Calculated properties

Task: estimate the Boltzmann equation in PET-MAD, on a structure that the potential relaxed and DFT didn't result for HfGeO₄ in #88 (temperature: 300).
Answer: off-diagonal share of the lattice thermal conductivity at 300 K in an MLIP-based BTE calculation 2.86 %, fractional four-phonon scattering rate Γ4/Γ_tot of heat-carrying phonons at 300 K from the Boltzmann transport equation (BTE) using an ML interatomic potential 2.4 %, phonon mean free path at 50% cumulative lattice thermal conductivity at 300 K (BTE, machine-learning potential) 51.7 nm, κL along a at 300 K (MLIP, BTE) 13.80 W/mK, κph,b (300 K, MLIP + BTE) 13.80 W/mK and κph ∥ c (300 K, BTE, ML potential) 8.21 W/mK

Q: What does r²SCAN give for a (101̄4)-oriented surface of Li₅Ag₄Sb₃ in #156?
A: The γ_surf is 0.50 J m-2.

Q: What does r²SCAN give for LuSn4 in R-3m?
A: The formation enthalpy is -0.11 eV per atom.

Task: estimate the r²SCAN+U result for SrCrO₂ in #123.
Answer: G-modulus 83 GPa and Young's modulus (Y) 202 GPa

Task: estimate the r²SCAN result for Mo2CuIn8 in P4/mmm.
Answer: G-modulus 52 GPa and Young's modulus (Y) 130 GPa

Task: estimate the HSE06 result for CsVN2 in C2/c.
Answer: computed bandgap energy 1.84 eV

Q: What does HSE06 give for InTiNbO6 in P42nm?
A: The computed bandgap energy is 3.66 eV.

Q: What does r²SCAN give for BiWO₂ in #13?
A: The formation enthalpy is -1.01 eV per atom.

Experimentally, Li2BeSiO4 (liberite, Pc) has a density of 2.69 g/cm³ (from X-ray cell).
Q: What does r²SCAN give for Li₂BeSiO₄ in #82?
A: The calculated density is 2.72 g cm⁻³, the formation energy with respect to competing phases is 18 meV atom⁻¹ and the cohesive energy per atom is 5.69 eV per atom.

Task: estimate the r²SCAN result for Lu3Os in Pnma.
Answer: average volume per atom 24.6 A^3/atom

Q: What does LDA give for the (10-11) surface of Ba2PbTaO6 in R-3 (remark: perhaps lowered by a distortion)?
A: The γ_surf is 0.47 J m-2.

Task: estimate the r²SCAN result for a (001)-oriented surface of NbVO₅ in #129.
Answer: valence band maximum below the vacuum level 8.01 eV

Experimentally, ScAlCO (R-3m) has a volume of 11.55 Å³/atom (293 K, diffraction).
Q: What does r²SCAN+rVV10 give for ScAlCO in #164?
A: The average volume per atom is 11.6 A^3/atom.

Q: What does HSE06 give for MgZnNi₃O₈ in #166?
A: The net spin moment is 0.00 μB/atom.

Task: estimate the r²SCAN+U, Reuss's bound at 300 K result for MgFeTi₄O₁₀ in #38.
Answer: B_Reuss at 300 K at the r2SCAN+U level 173.4 GPa

Q: What does Boltzmann equation in the hybrid HSE06 give for CaBi₃Ge₃Sb₅O₂₄ in #143 (temperature: 300)?
A: The average lattice thermal conductivity at 300 K from the Boltzmann transport equation (HSE06) is 4.19 W/mK, the smallest principal value of the lattice thermal conductivity tensor at 300 K (HSE06) is 2.15 W/mK, the κL,max/κL,min (HSE06, 300 K) is 2.4, the HSE06 average phonon linewidth-to-frequency ratio at 300 K is 1.4 % and the proportion of lattice thermal conductivity due to interband phonon tunnelling at 300 K (Boltzmann transport, HSE06) is 10.89 %.

Q: What does r²SCAN give for a (110)-oriented surface of Li₂Zn₃GeP₄ in #111?
A: The valence band maximum below the vacuum level is 4.35 eV.

Q: What does HSE06+D3 give for WMo₃Se₂S₆ in #187?
A: The computed bandgap energy is 1.19 eV.

Task: estimate the r²SCANh result for MgZnWO₄F₂ in #13.
Answer: computed lowest direct bandgap 4.47 eV, computed band gap with SOC 4.41 eV, calculated density 6.41 g cm⁻³ and formation energy with respect to competing phases 11 meV atom⁻¹

Q: What does AMSET without the carriers' screening of phonons (r²SCAN's bands fitted to HSE06's, with spin-orbit coupling) give for AgCu2Sc3Se6 in C2/m?
A: The AMSET-calculated electron mobility μe at 900 K is 6 cm²/Vs, the (S²σ)_max (n-type, T = 900 K, AMSET) is 16.1 μW/(cm K²), the Seebeck coefficient calculated with AMSET at 900 K and an electron concentration of 10¹⁹ cm⁻³ is -517 μV/K, the maximum figure of merit zT under electron doping at 900 K using an assumed lattice thermal conductivity is 0.92, the AMSET electron mobility along the second-best axis at 900 K is 7 cm²/Vs and the 1/τ_POP (electrons, pure crystal, 900 K) is 290.2 per ps.

Task: estimate the r²SCAN+rVV10 result for the (010) surface of Sb2TeSe2 in Pnma.
Answer: valence band maximum below the vacuum level 5.22 eV

Task: estimate the r²SCAN, for the best-conducting or the mean polarisation result for Na3Ba2N in P-3m1 (remark: above a zero of ε1 at 2.30 eV that is too damped to count).
Answer: Epl of the lowest plasmon mode (best-conducting or average polarization) 5.15 eV

Q: What does r²SCAN give for a (111)-oriented surface of FeCo₄Ni₂CuB₄ in #6?
A: The γ_surf is 2.60 J m-2.

Q: What does r²SCAN give for NH₄LiZnBr₄ in #33?
A: The formation enthalpy is -0.92 eV per atom.

Task: estimate the r²SCAN result for Mg₂AlF₇ in #2.
Answer: net spin moment 0.00 μB/atom

Q: What does r²SCAN+rVV10 give for WMoS4 in R3m?
A: The average volume per atom is 18.1 A^3/atom.

Task: estimate the Boltzmann equation in r²SCAN result for CaLu₂O₄ in #227 (temperature: 300).
Answer: lattice thermal conductivity (κxx + κyy + κzz)/3 at 300 K in r2SCAN 14.8 W/mK, 300 K lattice thermal conductivity (LTC) in the lowest-κ direction from r2SCAN Boltzmann transport calculations 14.75 W/mK, κph anisotropy ratio (max/min, 300 K, r2SCAN-BTE) 1.00, ⟨Γ/ω⟩ (phonon BTE, r2SCAN, 300 K) 1.72 % and wave-like tunneling fraction of the lattice thermal conductivity at 300 K from the Boltzmann transport equation with r2SCAN 3.39 %

Task: estimate the r²SCAN+rVV10 result for Cs₂BiSb in #19 (temperature: 300).
Answer: lattice thermal conductivity along the most conductive direction at 300 K (BTE, r2SCAN) 0.30 W/mK, mean κ_lat at 300 K with no phonon–isotope scattering (r2SCAN phonon BTE) 0.23 W/mK, four-phonon scattering fraction for heat-carrying modes at 300 K from the Boltzmann transport equation with r2SCAN 16.0 %, phonon mean free path at 50% cumulative lattice thermal conductivity at 300 K (BTE, r2SCAN) 4.0 nm, lattice thermal conductivity κa at 300 K from r2SCAN BTE calculations 0.18 W/mK and b-axis lattice thermal conductivity at 300 K from the Boltzmann transport equation with r2SCAN 0.30 W/mK

Task: estimate the r²SCAN+U result for TlBaCuO₂ in #62.
Answer: formation enthalpy -1.54 eV per atom

Q: What does r²SCAN give for La₅Rh₃ in #130?
A: The net spin moment is 0.00 μB/atom.

Experimentally, PON (alloy, I-42d) has a formation enthalpy of -371.7 kJ/mol (298 K, high-temperature solution calorimetry in sodium molybdate melt).
Task: estimate the r²SCAN result for PON in #88.
Answer: formation enthalpy -1.26 eV per atom

Q: What does r²SCAN+U give for La₂Np₃O₈Se in #164?
A: The bulk modulus B is 150 GPa.